Simulation summary

r2SCAN gives tetragonal InTe (I4/mcm) an enthalpy of formation of -0.39 eV per atom. As measured, it has a formation enthalpy of -71.2 kJ/mol (298.15 K, direct synthesis in a calorimetric bomb).
r²SCAN+rVV10 predicts that Zn2AgF5 (Cmcm, #63) has an enthalpy of formation of -2.22 eV per atom.
r2SCAN predicts that Sn9Au7Sr4 (P-4m2, #115) has an enthalpy of formation of -0.54 eV per atom.
r²SCAN+rVV10 gives InMgI3 (Cmcm, #63) an enthalpy of formation of -0.91 eV per atom.
r2SCAN predicts that V4CaO9 (P4/n, #85) has an enthalpy of formation of -2.78 eV per atom.
r2SCAN predicts that CuV5O12 (C2) has an enthalpy of formation of -2.37 eV per atom.
r2SCAN gives Zn2GeON2 (P63mc, #186) an enthalpy of formation of -0.77 eV per atom.
HSE06 predicts that Be2GeSiN4 (I-4, #82) has an enthalpy of formation of -0.99 eV per atom.
r2SCAN predicts that TiP-type zirconium monoarsenide (P63/mmc, #194) has an enthalpy of formation of -1.33 eV per atom.
r²SCAN+U predicts that VTi7Si8O28 (C2, #5) has an enthalpy of formation of -3.10 eV per atom.
r2SCAN gives W16O (P-4m2) (no spin) an enthalpy of formation of 0.04 eV per atom.
r²SCAN+U predicts that MoLa3O6 (R-3, #148) has an enthalpy of formation of -3.32 eV per atom.
r2SCAN gives BaGeTeO6 (P312) an enthalpy of formation of -1.98 eV per atom.
r²SCAN+rVV10 predicts that iron(III) niobate (C2/m, #12) has an enthalpy of formation of -2.42 eV per atom.
r2SCAN predicts that Co3Mn2Si (Cmmm, #65) has an enthalpy of formation of -0.33 eV per atom.
r²SCANh gives ZnCd2MgTe4 (I-4, #82) an enthalpy of formation of -0.73 eV per atom.